Ag2(NO3)Br (Pnma): calculated and measured properties

Volume. Calculations give 15.88 Å³/atom with r2SCAN. In the lab it is 16.09 Å³/atom (diffraction).

Density. Calculations give 5.34 g/cm³ with r2SCAN. Experiment gives 5.2 g/cm³ (single crystal).